r2SCAN run on potassium auride oxide (K3AuO) in Pm-3m, -1.5% biaxial strain parallel to (001) (remark: doubtful) finished: hole mass (harmonic mean over directions) = 1.943 m_e
r2SCAN run on GaAl2P2As in I-4m2 finished: hole mass (harmonic mean over directions) = 0.284 m_e
PBEsol run on α-titanium in P63/mmc, biaxially strained by -2.4% in the (0001) plane, cell otherwise fixed finished: lowest optical phonon at the zone centre (negative if imaginary) = 120.2 cm⁻¹, resistivity from phonons at 300 K (in the basal plane) = 44.78 μΩ cm, resistivity from phonons at 300 K (along c) = 39.33 μΩ cm, electron-phonon coupling constant λ = 0.561, electrons' mean free path at 300 K = 2.966 nm [expt.: unstrained Ti (P63/mmc): electron–phonon coupling constant = 0.38 (by McMillan's formula, from Tc and Debye temperature, mu* = 0.13); unstrained Ti (hexagonal, P63/mmc): resistivity = 48 μΩ cm (single crystal, along c, 298 K); unstrained Ti (α, hexagonal close-packed, P63/mmc): resistivity = 45.35 μΩ cm (single crystal, in the basal plane, 298 K)]
PET-OMat-S (machine-learned potential) run on TaTiCo6 in P-6m2 (remark: without LO-TO splitting) finished: highest zone-center phonon = 270 cm-1
PBEsol run on HfWRuC in P-6m2 finished: bulk modulus = 265 GPa
PBEsol run on CuAl in Pm-3m finished: density of states within about 0.2 eV of the Fermi level = 0.323 states/eV per atom, mean Fermi velocity = 8.490 10⁵ m/s, elastic constant C11 = 121.1 GPa, elastic constant C12 = 131.1 GPa, elastic constant C44 = 52.62 GPa
PET-OMAD-S (machine-learned potential) run on ordered KI0.5Cl0.5 in P4/mmm finished: volume = 37.4 Å³/atom
PET-OMAD-S (machine-learned potential) run on Ca4SO3 in Pm-3m finished: volume = 16.1 Å³/atom
PBEsol run on WVN in P4/nmm finished: bulk modulus = 325 GPa
PBEsol run on c-boron nitride finished: volume = 5.9 Å³/atom [expt.: volume = 5.91 Å³/atom (diffraction)]
PBEsol run on BaGaGeH in P3m1 (remark: without LO-TO splitting) finished: highest zone-center phonon = 1153 cm-1
PBEsol run on AgAlSi in P4/nmm finished: volume = 16.8 Å³/atom
r2SCAN run on Rb2NaRhF6 in Fm-3m, using the K2NaRhF6 cell parameters finished: theoretical band gap = 2.62 eV
PBE run on ordered In0.5Sc0.5N in R3m (remark: without LO-TO splitting) finished: highest zone-center phonon = 571 cm-1
LDA run on Li2AlGaTe4 in I-4 finished: longitudinal speed of sound in a polycrystal = 3.334 km/s, transverse speed of sound in a polycrystal = 1.709 km/s, elastic Debye temperature = 186.9 K
WC run on calcium metatantalate (CaTa2O6) in P-31m finished: theoretical smallest direct gap = 4.184 eV